DFT results

O<sub>4</sub>SrW (P2/c, monoclinic)
functional: r2SCAN
remark: doubtful: the cell may not be fully relaxed
incompressibility: 90 GPa
lab value: O4SrW (scheelite, I41/a): bulk modulus = 63 GPa (powder, ADXRD in diamond-anvil cell)

MgPd<sub>4</sub>Sb<sub>3</sub>Sr<sub>2</sub> (P-4m2, tetragonal), neutral Sb vacancy (5-fold site), 30-atom host supercell
functional: PBEsol
N(E) within ~0.4 eV of E<sub>F</sub>: 0.460 states/eV per atom

Ba<sub>4</sub>Co<sub>3</sub>Ga<sub>8</sub>Ni (Cm, monoclinic)
functional: r2SCAN
average distance from Ni to its 6 nearest neighbors: 2.477 angstrom
average distance from Co to its 6 nearest neighbors: 2.458 angstrom

AgZn4 (Immm)
functional: PBEsol
lowest zone-centre optic mode frequency (negative when imaginary): 72.85 cm-1

Al<sub>4</sub>PdSi (I4<sub>1</sub>/amd, tetragonal)
functional: PET-MAD-S 1.6 (machine-learned potential)
E<sub>form</sub>: -0.33 eV/atom

RhPt3Cu12 (P4/mmm)
functional: PBEsol
incompressibility: 199 GPa

AsMnS<sub>4</sub>, neutral S-on-As antisite in a sheet, 36-atom supercell, elemental reference states
functional: PBEsol
formation enthalpy: 1.23 eV

Pd<sub>13</sub>Si<sub>2</sub>(010) surface (P-1, triclinic), 12.0 Å thick film
functional: PBEsol
computed energy band gap: 0.00 eV